First-principles data

SevenNet-0 (machine-learned potential) run on BaCrSb2 (I4/mmm) (remark: without LO-TO splitting) finished: highest zone-center phonon frequency = 195 cm-1
GGA-PBEsol run on rhombohedral NiCu4 (No. 166), -2.4% uniaxial strain along [0001] (remark: doubtful) finished: uniaxial stress, positive in tension = -7.067 GPa
PBE+D3(BJ) run on orthorhombic Zr2N2ClBr (No. 25), +1.6% biaxial strain in the (001) plane, other dimensions held finished: energy relative to the unstrained cell = 6.495 meV/atom, mean in-plane stress, positive in tension = 3.234 GPa
GGA-PBE run on tetragonal Rb2WF4Cl2 (No. 123), on the lattice of K2WF4Cl2 finished: mean distance to the nearest neighbour = 2.483 Å, mean distance from the Rb site to its 8 nearest neighbours = 3.184 Å
GFN1-xTB (tight binding) run on trigonal TiSi3C4 (No. 156) finished: calculated band gap = 0.6 eV
GGA-PBE run on trigonal Sn3N4 (No. 159) finished: calculated band gap = 0.3 eV; vs measured: Sn3N4 (γ, spinel, Fd-3m): band gap = 1.6 eV (direct, approximate)
r²SCAN run on TiNb2CN2 (P3m1), +1.2% uniaxial strain along [11-20] finished: volume = 11 Å³/atom
GGA-PBEsol run on monoclinic SiO2 (No. 15), -2.25% uniaxial strain along [100], other dimensions held finished: calculated smallest direct gap = 5.688 eV; vs measured: unstrained SiO2 (P42/mnm): optical gap = 8.75 eV (single crystal, 290 K, optical absorption threshold)
GGA-PBE run on HfVSe4, 2D form, +1% uniaxial strain along a shortest lattice vector finished: work function = 5.3 eV
revPBE+U run on orthorhombic KEuPd5Zn5 (No. 35) finished: volume = 19 Å³/atom
GGA-PBE run on monoclinic MgCdZnO3 (No. 8) finished: formation energy = -1.7 eV/atom
GGA-PBE run on monoclinic Y6TaNbO14 (No. 12), -1.5% biaxial strain in the (010) plane (remark: doubtful) finished: mean electron effective mass = 2.52 m_e
GGA-PBE run on tetragonal Ba2PbSnO6 (No. 123), +1.5% biaxial strain in the (001) plane finished: lattice constant a = 4.338 Å, lattice constant c = 8.498 Å, density = 7.233 g/cm³, mean distance to the nearest neighbour = 2.299 Å, shortest distance from Sn to its first shell of neighbours = 2.046 Å, longest distance from Sn to its first shell of neighbours = 2.169 Å
PBE+D3(BJ) run on monoclinic W3MoS3Se5 (No. 8), -0.8% biaxial strain in the (100) plane finished: lattice constant a = 25.79 Å, lattice constant b = 3.205 Å, lattice constant c = 5.550 Å, density = 8.441 g/cm³, mean distance to the nearest neighbour = 2.455 Å, shortest distance from S to its first shell of neighbours = 2.401 Å
PET-OMAD-S (machine-learned potential) run on rhombohedral Zr2HfNb2N5 (No. 160) (remark: without LO-TO splitting) finished: highest zone-center phonon frequency = 561 cm-1
GGA-PBEsol run on NaCl-type NaH, -0.5% biaxial strain in the (001) plane finished: energy relative to the unstrained cell = 0.144 meV/atom, mean in-plane stress, positive in tension = -0.286 GPa
PBE+D3(BJ) run on InSn (P63/mmc) finished: elastic Debye temperature = 120.1 K
PBE+rVV10L+U run on monoclinic TiSi3O8 (No. 5) finished: calculated smallest direct gap = 5.046 eV
r²SCAN run on cubic Ba2ZrTiO6 (No. 225), -1.5% uniaxial strain along [111] finished: volume = 14 Å³/atom
PW91 run on niccolite (NiAs), +1% biaxial strain in the (10-10) plane finished: density of states within about 0.2 eV of the Fermi level = 0.553 states/eV per atom, mean Fermi velocity = 5.507 10⁵ m/s
PET-OMat-S (machine-learned potential) run on hexagonal Mg2SbBr (No. 187) finished: volume = 31 Å³/atom
GGA-PBEsol run on rock-salt SnTe (No. 225) finished: volume = 31 Å³/atom; vs measured: volume = 31.55 Å³/atom (diffraction)
PET-OMat-S (machine-learned potential) run on orthorhombic Co2NiSi6 (No. 65) finished: energy relative to the I4/mmm order = -2.680 meV/atom
GGA-PBE run on Pr2Co3Ge5 (Ibam) finished: volume = 17 Å³/atom